DFT results

| Formula | Space group | Theory | Result | expt. |
|---|---|---|---|---|
| KPdVF6 | R3 | r²SCAN+U | calculated direct band gap 1.09 eV | - |
| Au5SeS2 | C2/m, No. 12 | HSE06 | calculated direct band gap 2.04 eV | - |
| kieserite (MgSO4·H2O) | - | HSE06 | calculated direct band gap 7.62 eV; calculated density 2.54 g/cm^3; energy above the convex hull of competing phases -28 meV/atom | density 2.57 g/cm³ |
| CuLi2KO2 | C2/m, No. 12 | HSE06 | calculated direct band gap 4.17 eV | - |
| MgB4O7 | Pmn2_1, No. 31 | r²SCAN | calculated direct band gap 6.47 eV | - |
| Pb2TlCsF6 | R3, No. 146 | r²SCAN+rVV10 | calculated direct band gap 4.63 eV | - |
| Na3Ac2Ta3O12 | R-3 | HSE06 | calculated direct band gap 4.85 eV; calculated density 7.97 g/cm^3; energy above the convex hull of competing phases 38 meV/atom | - |
| CrCl | C2/m | r²SCAN+rVV10 | calculated direct band gap 1.14 eV | - |
| Ba2(OH)4·3H2O | Pm, No. 6 | r²SCAN+rVV10 | calculated direct band gap 5.11 eV | - |
| CoKO2 | P2_1/c, No. 14 | r²SCAN+U | calculated direct band gap 1.77 eV | - |
| BeH5B | I2_12_12_1, No. 24 | HSE06 | calculated direct band gap 7.02 eV | - |
| LiRbF2 | C2/c, No. 15 | HSE06 | calculated direct band gap 8.59 eV | - |
| BiTlK2Cl6 | Fm-3m, No. 225 | HSE06 | calculated direct band gap 2.44 eV; calculated electronic band gap Eg with SOC included 1.08 eV | - |
| BaB2O4 | P2_1/c, No. 14 | r²SCAN | calculated direct band gap 6.08 eV | - |
| Ba2Pa2O7 | R-3m | HSE06 | calculated direct band gap 3.71 eV | - |
| V4NaO5 | P1, No. 1 | r²SCAN+U | calculated direct band gap 0.59 eV | - |
| TiHfN2Cl2 | P2_1/m, No. 11 | HSE06 | calculated direct band gap 2.89 eV | - |
| FeOF | Pmn2_1, No. 31 | PBEsol | calculated direct band gap 0.93 eV | - |
| SnCs2Cl6 | P-3m1, No. 164 | PBE | calculated direct band gap 2.62 eV | SnCs2Cl6 (cubic vacancy-ordered double perovskite, Fm-3m): optical gap 3.97 eV (powder, UV-visible reflectance/absorption) |
| AlEuSiN3 | P2_1, No. 4 | r²SCAN | calculated direct band gap 0.77 eV | - |
| Gd2Ge2WSiO12 | C2 | r²SCAN+U | calculated direct band gap 3.32 eV | - |
| IrTeI | P2_1/c, No. 14 | HSE06 | calculated direct band gap 1.10 eV | - |
| Ta2Sn2O3F8 | P-1, No. 2 | r²SCAN+rVV10 | calculated direct band gap 3.60 eV | - |
| GaInN2 | I-42d, No. 122 | HSE06 | calculated direct band gap 1.50 eV | In0.5Ga0.5N (alloy, wurtzite, P63mc): band gap 1.75 eV (film, 295 K, optical absorption) |